First-principles data

HfZrMoGa (space group #99)
functional: HISS
average volume per atom: 18.6 Å3/atom

coloradoite (HgTe), -1% axial strain in the [111] direction
functional: r2SCAN+rVV10
average volume per atom: 34.6 Å3/atom
measured: unstrained HgTe (F-43m): volume 33.85 Å³/atom (diffraction)

Mg3BeTe4 (space group P-43m)
functional: r2SCAN
average volume per atom: 30.8 Å3/atom

Li₃ClI₂ (space group #44), -1.5% biaxial strain parallel to (001)
functional: PET-OMat-S+D3(BJ) (machine-learned potential)
average volume per atom: 26.4 Å3/atom